DFT results

Crystal  Symmetry  Case  Theory  Remark  Result  expt.
monoclinic ScNbO₄  C2/c  -  HSEsol  -  calculated electronic band gap 4.92 eV  ScNbO4 (monoclinic wolframite-type, P2/c): band gap = 4.8 eV (powder, UV-vis diffuse reflectance)
CsTaSBr4  C2  (100) surface, 11.3 Å film  vdW-DF-cx  doubtful: it includes the strain energy of another functional's geometry  surface formation energy 0.14 J m⁻²  -
tetragonal Nb₅Ir₄Rh  P4/mmm  (101) surface plane, 11.2 Å thick film  r2SCAN  -  density of states within about 0.2 eV of the Fermi energy 0.752 states/eV per atom  -
tetragonal Al₂SnTe  I4̄2d  -  PBEsol  -  mean atomic volume 30.0 Å3/atom  -
hexagonal Mg₃La₃PdIn₂  P6̄2m  (101̄0) surface plane, 13.2 Å thick film  HSE06  -  calculated electronic band gap 0.00 eV  -
tetragonal NbV₄Pt₅  P4/mmm  -  r2SCAN  -  lattice parameter a 2.708 Å; c-axis lattice parameter 19.69 Å; mass density 14.63 g/cm^3; mean nearest-neighbor separation 2.704 Å; smallest interatomic separation 2.698 Å  -
monoclinic Ge₄Si  C2/m  (100) surface plane, H-terminated 11.5 Å slab  r2SCAN  -  surface formation energy with respect to the bulk and H₂ molecules 0.469 J m⁻²  -
orthorhombic CdZnO₂  Pna2₁  -  r²SCAN+D3(BJ)-ATM  -  mean atomic volume 13.7 Å3/atom  -
rhombohedral NiCuF₆  R3̄  (112̄0) surface plane, 9.7 Å thick film  r²SCAN+rVV10  doubtful: the run may have ended in a false, metastable or unconverged electronic or spin state  electron affinity 8.98 eV  -
monoclinic TaMo₂Se₄S₂  Cm  -  OFR2  -  density of states within about 0.4 eV of the Fermi energy 0.356 states/eV per atom  -
monoclinic Au₃Sb₂  P2₁/c  neutral Sbᵢ center, 30-atom supercell, Sb-rich conditions  PET-MAD-S 1.6 (machine-learned potential)  doubtful: the cell, or its vacuum, may be too small for this result  formation energy 2.34 eV  -
monoclinic Nb₂Te₃  C2/m  (100) surface plane, 12.4 Å thick film  LDA  doubtful: it includes the strain energy of another functional's geometry  surface formation energy 0.25 J m⁻²  -
monoclinic NaScAs₂O₇  C2  -  HSE06  -  calculated largest eigenvalue gap in the neighborhood of the Fermi level 5.928 eV; calculated ε(lowest unoccupied) − ε(highest occupied) 5.928 eV  -
perovskite CaCrO₃  -  (001) surface plane, 7.8 Å thick film  r2SCAN  not the ground state  density of states within about 0.2 eV of the Fermi energy 0.352 states/eV per atom; spin polarization P close to the Fermi level 100 %; largest atomic spin magnetic moment 2.187 μ_B  -
tetragonal Ir₃Zn  I4/mmm  (100) surface plane, 7.6 Å thick film  vdW-DF  doubtful: it includes the strain energy of another functional's geometry  surface formation energy 2.42 J m⁻²  -
tetragonal Fe₃Co  P4/nmm  (100) surface plane, 5.6 Å thick film  r2SCAN  -  calculated electronic band gap 0.00 eV  -
orthorhombic Ca₂PdCuAl₄  Amm2  -  PBEsol  -  density of states within about 0.4 eV of the Fermi energy 0.397 states/eV per atom  -
orthorhombic Ti₂VSi₂Ge  Cmmm  (010) surface plane, 4.3 Å thick film  r²SCAN+rVV10  -  electron work function 3.81 eV  -
hexagonal MgCN₂  P6₃/mmc  B_C center, x_B = 25%  HSE06  doubtful: the run may have ended in a false, metastable or unconverged electronic or spin state  calculated largest eigenvalue gap in the neighborhood of the Fermi level 3.836 eV; total spin moment ms of the cell 0.375 μ_B; largest atomic spin magnetic moment 0.201 μ_B  -
trigonal CsK₂At₃  P3̄m1  (101̄0) surface plane, 13.5 Å thick film  LDA  -  E_vac − E_VBM 4.63 eV  -
orthorhombic MgCd₂SSe₂  Immm  (010) surface plane, 11.0 Å thick film  r2SCAN  -  surface formation energy 0.35 J m⁻²  -
hexagonal Pt₁₂HfIn₇  P6̄m2  near pair  r²SCAN-L  doubtful: it includes the strain energy of another functional's geometry  pair interaction energy (negative = attractive) -0.211 eV  -
IrRh₂  -  thin film exposing the (001) face, ~11 Å thick, outermost Ir replaced by Cu  LDA  -  electron work function 4.99 eV  -
hexagonal Y₃AgAl₃Ge₂  P6̄2m  -  OFR2  -  density of states within about 0.2 eV of the Fermi energy 0.442 states/eV per atom  -